We ran r2SCAN+rVV10 on tetragonal Ir4Rh (I4/m) and found that its formation enthalpy is -0.02 eV atom⁻¹.
We ran HSE06 on BaS (Pm-3m) and found that its calculated smallest direct band-gap energy Eg,dir is 2.51 eV and its calculated energy gap including spin-orbit interaction is 2.43 eV. Experiment gives BaS (Fm-3m) a band gap of 3.81 eV (an indirect gap, at an unstated temperature). Experiment gives BaS (NaCl structure, Fm-3m) a smallest direct gap of 3.94 eV (2 K, at X).
When orthorhombic Zn11Mn3 (Cmmm) is calculated with r2SCAN, the volume is 13.9 Å³ per atom.
We ran r2SCAN on cubic TaThN3 and found that its D_calc is 11.42 g/cm3, its energy relative to the most stable decomposition products is 227 meV per atom and its cohesive energy Ec is 7.14 eV atom⁻¹.
When hexagonal InPdTb (P-62m) is calculated with r2SCAN (remark: 4f moments left out), the magnetic moment is 0.00 μB per atom.
We ran r2SCAN+rVV10 on trigonal ordered HgTe0.2S0.8 (P3m1) and found that its volume is 27.3 Å³ per atom.
When cubic OsTcNb2 (Fm-3m) is calculated with r2SCAN, the volume is 16.0 Å³ per atom.
We ran r2SCAN on orthorhombic AlFeSc (Amm2) and found that its rms Fermi velocity is 3.06 10⁵ m/s, its unscreened plasma frequency along a is 2.08 eV, its ωp (E ∥ b) is 2.58 eV and its intraband plasma frequency for c-axis polarisation is 2.41 eV.